According to DFT-HSE06, ordered ZnTe0.75Se0.25 (P-43m) has a calculated minimum direct band gap of 2.09 eV and a calculated band-gap energy (incl. SOC) of 1.81 eV.
At the DFT-HSE06 level, the calcium nitride Ca3N2 (C2/m) shows a calculated minimum direct band gap of 2.49 eV. As measured, Ca3N2 (α, anti-bixbyite, Ia-3) has a band gap of 1.55 eV.
At the DFT-HSE06 level, Na2Al2Si2Te2Se5S (P-1) shows a calculated minimum direct band gap of 2.39 eV and a calculated band-gap energy (incl. SOC) of 2.27 eV.
At the DFT-HSE06 level, Ag8Al6RhHfF32 (P-1) shows a calculated minimum direct band gap of 2.94 eV.
At the DFT-HSE06 level, Zn2PI (I-42d) shows a calculated minimum direct band gap of 2.74 eV, a calculated band-gap energy (incl. SOC) of 2.58 eV, a volumetric mass density of 4.56 g/cm³ and a decomposition energy ΔE_d (compound minus competing phases) of -12 meV per atom.
According to DFT-HSE06, the vanadium tungsten molybdenum oxide V4WMo3O22 (Cc) has a calculated minimum direct band gap of 2.47 eV.
According to DFT-HSE06, CsGaSb4Si2Se12 (Cc) has a calculated minimum direct band gap of 2.49 eV and a calculated band-gap energy (incl. SOC) of 2.40 eV.
According to DFT-r2SCAN, Ag2HgGeSe2S2 (Pc) has a calculated minimum direct band gap of 0.64 eV.
According to DFT-r2SCAN, ScSnSbO6 (P4_2nm) has a calculated minimum direct band gap of 2.75 eV.
At the DFT-HSE06 level, Cs2GeAs2 (Ibam) shows a calculated minimum direct band gap of 1.95 eV and a calculated band-gap energy (incl. SOC) of 1.55 eV.
At the DFT-HSE06 level, Rb3BO3 (P2_1/c) shows a calculated minimum direct band gap of 4.18 eV and a calculated band-gap energy (incl. SOC) of 4.18 eV.
According to DFT-HSE06, Li6O2Te (Pbam) has a calculated minimum direct band gap of 2.87 eV, a calculated band-gap energy (incl. SOC) of 2.82 eV, a volumetric mass density of 2.85 g/cm³ and a decomposition energy ΔE_d (compound minus competing phases) of 65 meV per atom.
According to DFT-HSE06, Ca4PbO5 (I4) has a calculated minimum direct band gap of 3.69 eV and a volumetric mass density of 5.07 g/cm³.
According to DFT-r2SCAN, spinel CdGa2O4 (Fd-3m) has a calculated minimum direct band gap of 2.45 eV. Measurements on it find a band gap of 3.5 eV (powder, diffuse reflectance).
According to r2SCANh, the titanium oxide TiO2 (C2/m) has a calculated minimum direct band gap of 4.05 eV, a volumetric mass density of 3.70 g/cm³ and a decomposition energy ΔE_d (compound minus competing phases) of 42 meV per atom. Measurements on TiO2 (anatase, I41/amd) find a smallest direct gap of 3.5 eV. Measurements on TiO2 (phase not stated) find a density of 4.24 g/cm³ (given as specific gravity).
According to DFT-HSE06, Rb7Ga(BF4)Br7 (R3m) has a calculated minimum direct band gap of 4.81 eV and a calculated band-gap energy (incl. SOC) of 4.78 eV.